Task: estimate the r2SCAN meta-GGA result for BaCu2Te2(210) (Pnma, orthorhombic).
Answer: ionization energy 4.1 eV

Q: What does DFT (PBEsol) give for Cu2Ge2Th (I4/mmm, tetragonal)?
A: The density is 9.78 g/cm³, the energy above competing phases is 11 meV/atom and the states at Fermi level is 0.36 per eV per atom.

Q: What does RPBE give for Ga2NTa3(110) (P4132, cubic)?
A: The adsorption energy of H by RPBE is -1.04 eV, the adsorption energy of OH by RPBE is -1.853 eV and the adsorption energy of H less that of OH by RPBE is 0.81 eV.

Q: What does r²SCAN+rVV10 give for a neutral vacant Ga site (VGa) in GaNaTe2 (I4/mcm, tetragonal)?
A: The change of the net moment by a vacancy is 1 μB.

Task: estimate the r2SCAN meta-GGA result for AuCo14(001) (P42/mnm, tetragonal).
Answer: surface energy 2.0 J/m2

Q: What does LDA against the same structure relaxed again give for L12 titanium trialuminide (compare: structure)?
A: The energy in LDA above the lower structure in its try's report is 34 meV per atom.

Q: What does r²SCAN+rVV10 give for CPRu2Y (Cmcm, orthorhombic)?
A: The formation energy is -0.8 eV/atom.

Q: What does the Hubbard-I limit (on PBEsol, with multiplets scaled to measurement) give for MgO6PdSm2 (P21/c, monoclinic)?
A: The f ion's valence in the Hubbard-I limit is 3 and the energy to bring an electron from the filled bands into the f shell, in the Hubbard-I limit is 4.0 eV.

Task: estimate the r2SCAN meta-GGA result for FeB-type CuY(201) (Pnma, orthorhombic).
Answer: surface energy 1.3 J/m2

Q: What does r2SCAN meta-GGA give for CdNPr3 (Pm-3m, cubic)?
A: The volume is 26 Å³/atom.

Task: estimate the r²SCAN+rVV10 result for IKSe2Tl4 (I4/mcm, tetragonal).
Answer: theoretical band gap 0.6 eV

Q: What does HSE06 hybrid DFT give for HgMg2S3 (Cmc21, orthorhombic)?
A: The theoretical least direct gap is 2.98 eV and the theoretical band gap with spin-orbit coupling is 2.96 eV.

Task: estimate the HSE06 with spin-orbit coupling where it matters, over all directions result for orthorhombic perovskite lanthanum gallium oxide.
Answer: mean electron effective mass 0.47 m_e

Task: estimate the r2SCAN meta-GGA result for the (111) surface of Cu2C3Se3 (P-1).
Answer: work function 5.1 eV

Experimentally, HfSiO4 (I41/amd) has a density of 7 g/cm³ (hafnon, zircon type).
Q: What does r²SCAN0 give for HfSiO4 (I41/amd)?
A: The theoretical least direct gap is 8.88 eV, the density is 7.04 g/cm³ and the energy above competing phases is -44 meV/atom.

Task: estimate the r2SCAN meta-GGA result for CHf3Zn3(111) (Fd-3m, cubic) (remark: on the Hf side of (111), with the saddle 0.89 eV below the gas).
Answer: barrier to splitting gaseous H2O in r2SCAN 0.00 eV

Task: estimate the r²SCAN+rVV10 result for AlCuHg2Te4 (Pmn21, orthorhombic).
Answer: mean electron effective mass 0.07 m_e

Task: estimate the r2SCAN meta-GGA result for Ca2Hf7O16(11-23) (R-3, rhombohedral).
Answer: surface energy 1.1 J/m2

Task: estimate the DFT (PBEsol) result for Ir17Mg36Tc (P4/mmm, tetragonal).
Answer: volume 16 Å³/atom

Q: What does HSE06 hybrid DFT give for Bi7RhS48Sb24 (Cm, monoclinic)?
A: The theoretical band gap is 1.4 eV.

Q: What does r2SCAN meta-GGA give for Ca8Mn3N8 (C2/m)?
A: The largest atomic moment is 3.20 μB, the magnetisation is 0.04 T, the size of the spin polarisation at Fermi level is 99 % and the lead of parallel spins over the best other order is -18 meV per magnetic atom.

Task: estimate the r2SCAN meta-GGA result for hR24-tungsten triboride.
Answer: surface energy of the lowest termination of the easiest face at the B-rich limit 2.89 J/m²

Q: What does r²SCAN+rVV10 give for GaIn2P3 (I-4m2, tetragonal)?
A: The net magnetic moment is 0.0 μB/atom.

Experimentally, Cu3TaSe4 (P-43m) has a band gap of 2.43 eV (powder, optical absorption).
Task: estimate the HSE06 hybrid DFT result for sulvanite-type copper tantalum selenide (P-43m, cubic).
Answer: theoretical least direct gap 2.99 eV and theoretical band gap with spin-orbit coupling 2.39 eV